First-principles data

Al6 Be1 O10 (No. 14) by PBE0 => cell parameter a 8.911 Å, unit-cell edge length b 13.802 Å, unit cell dimension c 9.540 Å, unit-cell angle β 90.03 degrees
Dy4 Ga1 S9 Sb1 (No. 41) by LAK => mean atomic volume 22.9 Å3/atom; vs lab value: volume = 21.73 Å³/atom (293 K, diffraction)